Calculated properties

HSE06 run on Lu2Zr2O7 pyrochlore finished: calculated bandgap = 3.89 eV
MS-B86bl run on CaScTaIr2 (space group I-4m2), (1 0 0) face, 4.3-Å-thick slab finished: calculated bandgap = 0.00 eV
r²SCAN run on V3Zn3Al (space group P63/m) finished: calculated bandgap = 0.00 eV
HSE06+D3(BJ) run on LaLuO2Bi2S4 (space group Imma) finished: calculated bandgap = 1.29 eV
HSE06 run on SrMgZn2 (space group R-3m), (11-20) face, 6.9-Å-thick slab finished: calculated bandgap = 0.00 eV
HSE06 run on Au2SnSb (space group R3m), (11-20) face, 10.3-Å-thick slab finished: calculated bandgap = 0.00 eV
HSEsol run on Hf2Mn3Ga (space group P63/mmc) finished: calculated bandgap = 0.00 eV
PBEsol+D3(BJ) run on Cs6BiSbTe6 (space group R3m) finished: calculated bandgap = 1.08 eV
r²SCAN run on EuRu2As2 (space group I4/mmm), (1 0 1) face, 3.9-Å-thick slab finished: calculated bandgap = 0.00 eV
PBEsol run on LuScMnFe3C4 (space group C2) finished: calculated bandgap = 0.00 eV
r²SCAN run on HfTi4N4 (space group I4/m) finished: calculated bandgap = 0.00 eV
HSE06 run on TiSi2-type RuAl2, (0 1 0) face, 6.0-Å-thick slab finished: calculated bandgap = 0.00 eV; vs experiment: bulk RuAl2 (Fddd): band gap = 0.3 eV (polycrystal, 95% dense, Arrhenius fit of resistivity above 500 K)
r2SCAN+SOC run on Y2ZrN3 (space group P-3m1), (10-10) face, 8.7-Å-thick slab finished: calculated bandgap = 0.00 eV
HSE06 run on Nb2Ru3Al (space group P4/mmm), (1 1 0) face, 4.4-Å-thick slab finished: calculated bandgap = 0.00 eV
HISS+SOC run on Fr2ScAgCl6 (space group Fm-3m), (1 1 0) face, 14.7-Å-thick slab finished: calculated bandgap = 5.44 eV
HISS run on VMoF6 (space group R-3), (10-10) face, 7.4-Å-thick slab finished: calculated bandgap = 2.69 eV